DFT results

CrNbO4 (Pbcn) by r2SCAN+U => volume per atom 11 Å³ per atom
Y4GeAs2Se (P2/m) by r2SCAN => volume per atom 25 Å³ per atom
LaHfO2N (I212121) by r2SCAN => volume per atom 14 Å³ per atom
Ba4SbTe2I (P2/m) by r2SCAN+rVV10 => volume per atom 44 Å³ per atom
Y2Ag2US6 (C2/m) by r2SCAN => volume per atom 25 Å³ per atom
Cs3OsH7 (Fmm2) by r2SCAN => volume per atom 18 Å³ per atom
CuCr4O12 (C2) by r2SCAN+U => volume per atom 14 Å³ per atom
SrCaCuO3 (C2/m) by r2SCAN+U => volume per atom 13 Å³ per atom
Cu3TaS4 (Pmn21) by r2SCAN => volume per atom 19 Å³ per atom
Heusler CuAuZn2 (Fm-3m) by r2SCAN => volume per atom 14 Å³ per atom; vs lab value: volume 14.26 Å³/atom (diffraction)
Sc3Mg2Al (P4/mmm) by r2SCAN => volume per atom 22 Å³ per atom
TiFe3Ni12 (P4/mmm) by r2SCAN => volume per atom 11 Å³ per atom
CaEu(OH)2Cl2 (P3m1) by r2SCAN => volume per atom 17 Å³ per atom
TlNpSe2Cl (P21/m) by r2SCAN+rVV10 => volume per atom 31 Å³ per atom
TlAsBr3 (C2/m) by r2SCAN+rVV10 => volume per atom 36 Å³ per atom
SrCaAu2Al2 (P-3m1) by r2SCAN => volume per atom 24 Å³ per atom